{"compound": "GaSrGeH", "space_group": "#156", "method": "r2SCAN+rVV10", "cell volume per atom [A^3/atom]": 19}
{"compound": "β1-Mg3Nd", "method": "r2SCAN", "cell volume per atom [A^3/atom]": 25, "measured": "volume = 25.23 Å³/atom (diffraction)"}